Simulation summary

With r²SCAN, we obtain for MgO₅SiSn [Cc] a mean distance from the Sn site to its 6 nearest neighbours of 2.053 Å.

With HSE, we obtain for CsPbI3 [Cmcm] a calculated smallest direct gap of 3.165 eV.

Calculations on AuGaSTe [Cc] with BLYP yield a mean electron effective mass of 0.50 m_e.

With r²SCAN, we obtain for BiO₂Y₂ [I4/mmm] (+1.5% uniaxial strain along [100]) a density of states within about 0.2 eV of the Fermi level of 0.119 states/eV per atom.

Calculations on InAlO3 [R3c] with GGA-PBEsol yield a formation energy of -2.32 eV/atom.

As measured, PSi (Cmc21) at ambient pressure has a highest zone-centre phonon of 554 cm⁻¹ (polarised Raman). With optPBE-vdW, we obtain for PSi [R-3m] (at 1.5 GPa) (remark: without LO-TO splitting) a highest zone-center phonon frequency of 546 cm-1.

Calculations on AuCsMgTe₂ [Cmme] with r2SCAN+rVV10 yield a formation energy of -0.90 eV/atom.

With PET-MAD-S 1.6 (machine-learned potential), we obtain for BaRaCaSO6 [F-43m] a longitudinal speed of sound in a polycrystal of 5.965 km/s, a transverse speed of sound in a polycrystal of 3.533 km/s and an elastic Debye temperature of 494.8 K.

With PET-MAD-S 1.6 (machine-learned potential), we obtain for Pb2SeTe [P-6m2] (remark: without LO-TO splitting) a highest zone-center phonon frequency of 140 cm-1.

With MACE-MPA-0 (machine-learned potential), we obtain for Sc3TiCu4 [P4/mmm] an elastic constant C44 of 49.85 GPa, a Poisson's ratio (Hill average) of 0.287, a longitudinal speed of sound in a polycrystal of 5.097 km/s, a transverse speed of sound in a polycrystal of 2.786 km/s and an elastic Debye temperature of 361.9 K.

Calculations on Mg2Au3Sb [P-3m1] (on the lattice of Mg2Ir3Sb) with r2SCAN+SOC yield a density of states within about 0.2 eV of the Fermi level of 0.259 states/eV per atom.

Calculations on GaIn₃P₄ [P-4m2] (on the lattice of In3GaAs4) with r²SCAN yield a mean distance to the nearest neighbour of 2.582 Å and a mean distance from the P site to its 4 nearest neighbours of 2.599 Å.

Calculations on Hg₂SnTe₄Zn [P-4m2] with r²SCAN yield a volume of 35.9 Å³/atom.

Calculations on Ga₄SSe₃ [P6₃mc] with HSE06+D3(BJ) yield a lowest optical phonon at the zone centre (negative if imaginary) of 15.01 cm⁻¹.

With MS-PBEl, we obtain for infinite-layer CaCuO₂ (-0.8% biaxial strain in the (110) plane) a volume of 12.0 Å³/atom.

Calculations on MnNi2Al [Fm-3m] with r²SCAN yield a volume of 12.0 Å³/atom.

Calculations on In₄MgO₈Zn [F-43m] (-0.75% uniaxial strain along [111]) with r²SCAN yield an energy relative to the unstrained cell of 0.440 meV/atom and a uniaxial stress, positive in tension of -1.468 GPa.

Calculations on AuIn₄Pd₂ [C2/m] with HISS yield a density of states within about 0.2 eV of the Fermi level of 0.332 states/eV per atom.

In experiments on GeNi2O4 (spinel, Fd-3m) at ambient pressure, the ordered moment is 2.2 μB (for Ni, neutron diffraction). Calculations on spinel GeNi₂O₄ (at 12 GPa) with HSE yield a largest spin moment on one atom of 1.727 μB.

Calculations on Na₂Rb₂SeTe [P4mm] with GGA-PBEsol yield a volume of 33.3 Å³/atom.

Calculations on Co₂NiRu₅ [I4/mmm] with SevenNet-0 (machine-learned potential) yield a transverse speed of sound in a polycrystal of 1.636 km/s and an elastic Debye temperature of 237.8 K.

Calculations on MoNiAl2 [P4/mmm] with HISS yield a bulk modulus of 187 GPa.

With r2SCAN+SOC, we obtain for As₂Ga₃InSb₂ [Pmm2] (remark: doubtful: so small a gap may close between the k-points) a calculated band gap of 0.03 eV.

With HSE, we obtain for Pb₂Se₃TeZn₂ [Pm] a calculated smallest direct gap of 1.724 eV.